Calculated properties

| Formula | Symmetry | Theory | Remark | V/N [A^3/atom] | observed |
|---|---|---|---|---|---|
| Ta10W | C2/m | PET-OMat-S (machine-learned potential) | - | 18.0 | - |
| delafossite silver aluminate | R-3m | BEEF-vdW | - | 11.5 | AgAlO2 (P63/mmc): volume 11.09 Å³/atom (diffraction) |
| Ga2PSb | P3m1 | PET-OMat-S (machine-learned potential) | - | 25.3 | - |
| Pd6AuZn2 | Fmmm | MACE-MPA-0 (machine-learned potential) | - | 15.4 | - |
| Cs2AgCuCl6 | I4/mmm | DFT (PBEsol) | - | 26.0 | - |
| HgS | Pmmn | HSE06 hybrid DFT | - | 28.6 | HgS (F-43m): volume 25.05 Å³/atom (diffraction) |
| WRuNi2 | I-4m2 | r2SCAN+rVV10 | - | 12.5 | - |
| Cr3Fe2Ir4 | Immm | r2SCAN+rVV10 | not the ground state; doubtful | 13.2 | - |